Simulation summary

compound; symmetry; case; method; remark; result; experiment
Sc3InN4; Fmmm; S substituting for N (site 2 of 3), 1 in 16; PBE; -; energy of substitution 1.22 eV; -
MgZnO2(10-10) surface; No. 166; thickness t = 5.3 Å; HSE06@PBE; -; E_vac − E_VBM 6.26 eV; -
Sc6CdIn; No. 187; -; r2SCAN; doubtful; electronic density of states near the Fermi level (within about 0.4 eV) 1.221 states/eV per atom; -
rock salt cesium chloride(110) surface; -; thickness t = 7.3 Å; LDA; doubtful: it includes the strain energy of another functional's geometry; surface energy σ 0.27 J m⁻²; -
Al2Ru(110) surface; No. 225; thickness t = 10.2 Å; PET-OMat-S (machine-learned potential); -; surface energy σ 1.36 J m⁻²; -
tetragonal BaTiO3; P4mm; -; PBE+U; -; calculated bandgap energy 2.21 eV; band gap 3.2 eV (undoped)
InGa5Te6; No. 8; 2D form, number of layers: 2; rev-vdW-DF2; -; calculated lowest direct bandgap 1.167 eV; -
RuIrNiCu(110) surface; No. 25; thickness t = 4.4 Å; PBEsol; -; vacuum work function 5.12 eV; -
Cu2TlSe2(100) surface; No. 139; thickness t = 3.8 Å; PBEsol; -; vacuum work function 4.91 eV; -
Al5InP3As3; No. 8; -; PBEsol; -; bulk modulus 76 GPa; -
LuTlPI; -; 2D form; TPSS; doubtful; electron affinity χ 3.09 eV; -
PbSnSTe(11-20) surface; No. 160; thickness t = 4.4 Å; PW91; doubtful: it includes the strain energy of another functional's geometry; surface energy σ 0.13 J m⁻²; -
orthorhombic nickel germanide(010) surface; No. 62; thickness t = 6.9 Å; LDA; -; surface energy σ 1.85 J m⁻²; -
ZrWC2; -; (11-20) film, about 9 Å thick (on the ordered crystal's own axes); LDA; -; electronic density of states near the Fermi level (within about 0.2 eV) 0.549 states/eV per atom; -
hcp Ru; P63/mmc; (0001) surface, 12.9 Å film; PBEsol; doubtful: it includes the strain energy of another functional's geometry; surface energy σ 3.02 J m⁻²; -
ZnPS3; C2/m; -; PET-MAD-S 1.6+D3(BJ) (machine-learned potential); -; average volume per atom 19.6 A^3/atom; -
tungsten; -; (110) slab, thickness ≈ 11 Å, Ta substituted for the outermost W; WC; -; electronic density of states near the Fermi level (within about 0.2 eV) 0.591 states/eV per atom; -
moncheite (platinum ditelluride); -; neutral point defect V_Te, Te-rich environment, 27 atoms per supercell; PET-OMAD-S (machine-learned potential); -; defect formation energy 2.03 eV; -
InGaAl2As2Sb2; No. 42; -; PBE; -; bulk modulus 52 GPa; -
Ga3AlO6; Cm; neutral O vacancy (site 5 of 6), 30-atom cell; PBE; -; "calculated widest DOS gap near the Fermi level EF 2.225 eV; calculated HOMO-LUMO gap 2.225 eV"; Al0.5Ga1.5O3 (alloy, monoclinic beta, C2/m): band gap 5.15 eV (film, XPS energy loss onset)
molybdenite (molybdenum disulphide); No. 194; point defect Sc_Mo, 1 out of 8; LDA; doubtful; "total magnetization of the cell 0.001 μ_B; highest spin moment of any atom 0.000 μ_B"; -
Ge3C; No. 160; neutral point defect Ge_C, Ge-rich environment, 28 atoms per supercell; LDA; doubtful: it includes the strain energy of another functional's geometry; defect formation energy 0.13 eV; -
Ta2O5; Cmmm; (010) surface, 19.7 Å film; PBE; -; surface energy σ 0.61 J m⁻²; -
tungsten trisulphide; No. 74; neutral point defect V_W, 32 atoms per supercell; PBEsol; -; electronic density of states near the Fermi level (within about 0.4 eV) 0.528 states/eV per atom; -